DFT results

Compound	Symmetry	Case	Functional	Remark	Result	measured
LaIr2Zn4	P42/mnm	-	r2SCAN, intrinsic part, bands filled at 300 K	two meshes differ by 51	SHC for spin along the spin-current direction (r2SCAN) 0 ħ/e S/cm	-
InS	P6₃/mmc	-	HSE06	-	calculated band gap 1.46 eV	InS (orthorhombic, Pnnm): band gap = 1.9 eV
CaNiIn3	Pnma	(102) surface, no spin	r²SCAN	-	WF 3.66 eV	-
chalcopyrite CdSnP₂	-	-	r2SCAN+rVV10	-	r2SCAN Boltzmann-transport lattice thermal conductivity κl along the best-conducting direction at 300 K 16.92 W/mK	-
AgMg2InS4	Cm	pair: In Mg	a learned potential	-	lowest two-atom swap energy from a machine-learned potential (MLIP-relaxed cells, no DFT relaxation) 0.20 eV; E(lowest other ordering) − E(crystal) from an ML potential (ML-relaxed cells without DFT relaxation, smallest cells only unless clearly negative in another) 23 meV/atom	-
Rb2NdAs5O15	Cc	-	r²SCAN	-	elastic shear modulus 20 GPa; Young's modulus E 53 GPa	-
Ti	Fm-3m	-	r²SCAN	the magnetic order is undecided	maximum local magnetic moment 0.46 μ_B; saturation magnetic polarisation Js 0.00 T; absolute spin polarisation at the Fermi level 0.00 %; min(E_non-FM) − EFM -2 meV per magnetic atom	-
W₂B	I4/mcm	-	r²SCAN	-	elastic shear modulus 171 GPa; Young's modulus E 442 GPa	-
SrMg₂Ga₂N₄	P4/m	(100) surface plane	r²SCAN	-	surface energy per unit area 1.41 J m-2	-
Sr₄Bi₂O	I4mm	-	r2SCAN+rVV10	-	bulk modulus K 39 GPa	-
Cu₂TiAl	Fm-3m	-	r²SCAN	-	electron–phonon coupling constant times mean square phonon energy (r2SCAN, including any spin–orbit correction) 128 meV²; ω_log 16.9 meV	-
NbS₂Cl₂	C2/m	-	r2SCAN+rVV10	-	mean atomic volume 21.6 Å^3/atom	volume = 21.90 Å³/atom (diffraction)